formula, symmetry, case, theory, remark, result, experiment
Ba2Pd4Zn3Ga, P-4m2, -, SevenNet-0 (machine-learned potential), -, V/N 21.9 Å³/atom, -
Pd6Se, R-3m, "uniaxial [1-100] strain of +2%, laterally clamped", PBEsol, -, strain energy per atom 4.004 meV per atom; uniaxial stress σ (positive in tension) 4.652 GPa, -
CoTiO3, Pnma, -, PET-OMat-S (machine-learned potential), without LO-TO splitting, highest phonon wavenumber at q = 0 (without LO–TO splitting) 731 cm^-1, "CoTiO3 (ilmenite, R-3): highest zone-centre phonon 693 cm⁻¹ (single crystal, 300 K, polarized Raman scattering)"
ZrSnSe4, -, "isolated sheet, biaxially strained in plane by +0.5%", r²SCAN, -, D(E) averaged from about 0.2 eV below to about 0.2 eV above EF 0.123 states/eV per atom; strain energy per atom 0.416 meV per atom; mean in-plane 2D stress (positive = tensile) 0.371 N/m, -
C6H8Cl2N2Ni, P2/c, -, SevenNet-l3i5 (machine-learned potential), doubtful: it includes the strain energy of another functional's geometry, formation enthalpy -0.22 eV atom⁻¹, -
Pd2Co13, P-1, -, HSE06, -, calculated energy band gap 0.00 eV, -
Ge5Si4C, Imm2, +3% biaxial strain in the (001) plane, HSE06, doubtful, calculated energy band gap 0.28 eV, -
tetragonal CaTiO3, I4/mcm, +2.25% shear strain between [100] and [001], HSE06, -, calculated energy band gap 3.79 eV, unstrained CaTiO3 (Pnma): band gap 3.5 eV (approximate value)
BaTeCl, C2/m, -, LDA, doubtful, electron effective mass m* 1.12 m0, -
La2Zr2O7 pyrochlore, -, -, CHGNet 0.3.0 (machine-learned potential), -, V/N 14.7 Å³/atom, volume 14.26 Å³/atom (diffraction)
TiSn3S4Se4, Pm, "+3% uniaxial strain along [010], other dimensions held", r²SCAN+rVV10, doubtful: the gap is so narrow that the bands may be crossed or inverted, calculated minimum direct band gap 0.457 eV, -
rutile RuO2, -, -, MACE-MPA-0 (machine-learned potential), -, V/N 11.0 Å³/atom, volume 10.46 Å³/atom (diffraction)
C18H16S2, P21/c, -, r²SCAN+D3(BJ), doubtful, harmonic mean of the directional hole effective masses 2.759 m0, -
C14H14Cl2N2OZn, P-1, external pressure of 3 GPa, LDA+U, doubtful, electron effective mass m* 5.53 m0, -
La2Rh4FeAs3, P-4m2, -, rMGGAC, -, D(E) averaged from about 0.2 eV below to about 0.2 eV above EF 0.538 states/eV per atom; spin polarization P close to the Fermi level -38.27 %; maximum atom-resolved spin moment 3.139 μB, -
BaPt3Cu2, P6/mmm, -, LDA, -, formation enthalpy -0.50 eV atom⁻¹, -
ordered InSe0.5S0.5, P-6m2, +1% isotropic strain within the (0001) plane, r²SCAN+D4, -, harmonic mean of the directional hole effective masses 0.260 m0; strain energy per atom 1.427 meV per atom; mean in-plane stress (negative in compression) 0.869 GPa, -
Ga2SnI6, R3, -, SCAN+rVV10, -, calculated minimum direct band gap 2.158 eV, -
Pb2GeS3, Amm2, -, r²SCAN, -, formation enthalpy -0.48 eV atom⁻¹, -
CF4 phase II, -, external pressure of 3 GPa, r²SCAN+D3(BJ), -, calculated minimum direct band gap 11.07 eV, -
Zr3PtS6Se2, P3m1, -3% biaxial strain in the (0001) plane, MACE-MPA-0+D3(BJ) (machine-learned potential), -, strain energy per atom 21.12 meV per atom; mean in-plane stress (negative in compression) -5.376 GPa, -
CrPd3, I4/mmm, -0.8% isotropic strain within the (001) plane, PBEsol+SOC, -, calculated energy band gap 0.00 eV, -
BaSr3Zr4O12, P-42m, +1% isotropic strain within the (001) plane, rev-vdW-DF2, -, calculated energy band gap 3.52 eV, -
AuGaTe2, I4/mcm, -, PBEsol, -, V/N 23.2 Å³/atom, -